Simulation summary

## Rb2CeNpO6 [Fm-3m]
r2SCAN+U results
average volume per atom: 16.3 Å³/atom

## CuAsF6 [C2/m, no. 12]
r2SCAN results
average volume per atom: 13.7 Å³/atom

## Na2V3Br8 [R-3m, no. 166]
r2SCAN+U+rVV10 results
average volume per atom: 26.9 Å³/atom

## LaAu5In [P4/nmm]
r2SCAN results
average volume per atom: 20.6 Å³/atom

## VGa2Al8 [C2/m, no. 12]
r2SCAN results
average volume per atom: 15.7 Å³/atom

## Am5Ta2O12 [C2/m, no. 12]
r2SCAN results
average volume per atom: 14.8 Å³/atom

## Rb4TlO3 [Cc, no. 9]
r2SCAN+rVV10 results
average volume per atom: 25.0 Å³/atom

## ordered PuBr1.5Cl0.5 [C2/m, no. 12]
r2SCAN+U results
average volume per atom: 33.9 Å³/atom

## MgPt4 [I4/m, no. 87]
r2SCAN results
average volume per atom: 15.3 Å³/atom

## Na2TiSb2Se6 [C2/m]
r2SCAN+rVV10 results
average volume per atom: 25.5 Å³/atom

## Ti2TaC3 [Pnma]
r2SCAN results
average volume per atom: 10.5 Å³/atom

## Na2Tm2B2TeO10 [P2_1/c, no. 14]
r2SCAN results
average volume per atom: 11.7 Å³/atom
measured: volume 11.82 Å³/atom (293 K, diffraction)

## SrCu4Zn8 [I4/mmm]
r2SCAN results
average volume per atom: 14.9 Å³/atom

## SrAl2 [Imma, no. 74]
r2SCAN results
average volume per atom: 25.1 Å³/atom

## RbKIn2Pb2 [P4mm]
r2SCAN results
average volume per atom: 36.4 Å³/atom

## CaPbCoF6 [P-31c]
r2SCAN+U results
average volume per atom: 15.8 Å³/atom